DFT results

TiSiGe (F222, No. 22) / MS2 (remark: doubtful: it includes the strain energy of another functional's geometry) / formation enthalpy -0.46 eV/atom
Ag₃Pt (Pm3̄m, No. 221) / LAK (remark: doubtful) / DOS within ~0.2 eV of EF 0.249 states/eV per atom
Hg₂SeTe (Pmc2₁, No. 26) / PBE (remark: doubtful: it includes the strain energy of another functional's geometry) / formation enthalpy -0.16 eV/atom
bismuth triiodide (BiI₃) (P3̄, No. 147) / HSE06@PBE / calculated lowest direct bandgap 3.130 eV; vs experiment: BiI3 (R-3): smallest direct gap 1.96 eV (single crystal, spectroscopic ellipsometry)
TaCr₅N₆ (P6̄m2, No. 187) / PBE / lattice parameter a 2.746 angstrom / c-axis length 15.85 angstrom / theoretical density 8.423 g cm⁻³ / average nearest-neighbour interatomic distance 2.050 angstrom / minimum first-shell distance around Ta 2.184 angstrom / largest Ta–ligand distance in the first coordination shell 2.184 angstrom
Pt₅IrGe₂Si (Pm, No. 6) / PBE / calculated energy gap 0.00 eV
Be₃MnAu₃Hg (R3, No. 146), +1.5% biaxial strain in the (0001) plane / PET-OMat-S (machine-learned potential) / volume per atom 14.9 Å³ per atom
NbSe₂Br₂ (C2/m, No. 12), +2.4% biaxial strain in the (001) plane / PBE+D3(BJ) / volume per atom 26.0 Å³ per atom; vs experiment: unstrained NbSe2Br2 (C2/m): volume 25.58 Å³/atom (293 K, diffraction)
sinoite (disilicon dinitride oxide), +2% uniaxial strain along [100], other dimensions held / PET-OMat-S (machine-learned potential) / strain energy 4.656 meV per atom / longitudinal stress in uniaxial tension (+) or compression (−) 6.165 GPa
MgCoTi2O6 (R3) / rigid-ion Morse (force field) (remark: without LO-TO splitting) / highest optical phonon frequency at Γ 793 1/cm
In₆PNAs₂Sb₂ (Cm, No. 8) / r2SCAN / lattice parameter a 18.49 angstrom / length of lattice vector b 4.243 angstrom / c-axis length 8.609 angstrom / theoretical density 5.694 g cm⁻³ / average nearest-neighbour interatomic distance 2.502 angstrom / conventional unit cell angle β 103.2 deg
Cr3Si-type Ta₃Si / r2SCAN / DOS within ~0.2 eV of EF 1.012 states/eV per atom / arithmetic mean of the Voigt and Reuss shear moduli 82.49 GPa / Young's modulus E in the Hill approximation 218.6 GPa / elastic constant C11 356.8 GPa / elastic constant C12 133.5 GPa / elastic constant C44 67.26 GPa